DFT results

| formula | symmetry | method | remark | calculated E_gap [eV] | measured |
|---|---|---|---|---|---|
| gamma′-V₂O₅ | - | HSE06 | - | 3.05 | V2O5 (phase not stated): optical gap = 2.2 eV (undoped) |
| SnSiI₈ | P2₁3 | HSE06 | - | 2.87 | - |
| PdSc₂₄Te₁₁S₂₄ | Pmmm | HSEsol | - | 1.17 | - |
| Ag₄₇InS₂₄ | P2/m | r2SCANh | - | 1.74 | - |
| Cs₃TlCl₄ | P4/mmm | evGW0 | - | 6.84 | - |
| Sc₂TiO₅ | Cmc2₁ | HSE06 | - | 5.05 | - |
| chalcopyrite CuInTe₂ | - | DD-r2SCANH with spin-orbit coupling | - | 0.72 | band gap = 1.06 eV |
| SrPr₂Al₂O₇ | I4/mmm | HSE06 | 4f levels left out | 4.56 | - |